NdFeO3 (Pnma) / vdW-DF2 (remark: in its own antiferromagnetic order; 4f moments left out) / net magnetic moment μ 0.00 μ_B/atom
K2Mo3O10 (C2/c) / r2SCAN0 / lattice parameter a 13.958 Å / b 7.925 Å / unit cell dimension c 8.850 Å / β angle 98.95 degrees
B1 CaO / DFT-HSE06 (remark: without LO-TO splitting) / ω_max(Γ) 277 cm^-1; vs expt.: highest zone-centre phonon = 311 cm⁻¹
As2BaMn2 (I4/mmm) / r2SCAN0 / lattice parameter a 4.232 Å / unit cell dimension c 13.658 Å; vs expt.: a = 4.154, c = 13.415 Å (tetragonal ThCr2Si2-type, 10 K, neutron powder diffraction)
Mn3S12Sb4Sm2 (C2/m) / rev-vdW-DF2 (remark: in its own antiferromagnetic order; 4f moments left out) / net magnetic moment μ 0.00 μ_B/atom
CeRu2Si2 (I4/mmm) / r2SCANh / volume per atom 17.4 Å³/atom; vs expt.: volume = 17.15 Å³/atom (diffraction)
CrGe2LiO6 pyroxene / BEEF-vdW / B_0 92 GPa
scheelite-type O4PbW / rev-vdW-DF2 / volume per atom 15.2 Å³/atom; vs expt.: volume = 14.91 Å³/atom (1 K, diffraction)